Computed values

1. LiCl (Fm-3m, #225), at 3 GPa: HSE06@PBE calculated smallest direct gap 8.495 eV; vs measured: LiCl (Fm-3m) at ambient pressure: optical gap = 8.6 eV (lowest absorption peak)
2. Cu3NbSe2S2 (Cmm2, #35), +1% biaxial strain in the (001) plane: DFT-HSE06 calculated smallest direct gap 2.865 eV
3. ZnB2ZrO6 (R-3, #148), on the lattice of CdB2ZrO6: DFT-PBE calculated smallest direct gap 3.962 eV
4. MgSiP2 (P3m1): DFT-HSE06 calculated smallest direct gap 0.391 eV; vs measured: MgSiP2 (I-42d): band gap = 2.2 eV